{"compound": "Ti6Ga2N", "space_group": "I4/mmm", "method": "MACE-MPA-0 (machine-learned potential)", "remark": "doubtful; without LO-TO splitting", "top zone-centre optical mode [cm⁻¹]": 372}
{"compound": "ZrGeO4", "space_group": "I41/a", "system": "-1.5% biaxial strain in the (001) plane", "method": "r²SCAN", "mean atomic volume [Å³ per atom]": 10.3, "lab value": "unstrained ZrGeO4 (I41/a): volume = 10.41 Å³/atom (diffraction)"}
{"compound": "Ca6Mg2N", "space_group": "Fm-3m", "method": "r²SCAN", "incompressibility [GPa]": 29}
{"compound": "IrRhCu2", "space_group": "P4mm", "method": "LDA", "mean atomic volume [Å³ per atom]": 12.4}
{"compound": "MoRhPt", "space_group": "I4mm", "method": "PET-OMAD-S (machine-learned potential)", "min. optical phonon freq. at Γ (imag. as negative) [cm⁻¹]": 116.3}
{"compound": "CaWO4", "space_group": "I41/a", "system": "+1.5% uniaxial strain along [001]", "method": "HSE", "min. optical phonon freq. at Γ (imag. as negative) [cm⁻¹]": 81.68}
{"compound": "MgCd2Be2Te5", "space_group": "I-4m2", "system": "under +1.12% shear between [001] and [110]", "method": "r²SCAN", "mean nearest-neighbour (NN) spacing [Å]": 2.645, "shortest Mg–neighbor distance in the first coordination shell [Å]": 2.756, "maximum first-shell Mg–neighbour separation r_max [Å]": 2.762}
{"compound": "BiBr3", "space_group": "C2/m", "method": "HSE", "calculated energy gap [eV]": 3.45}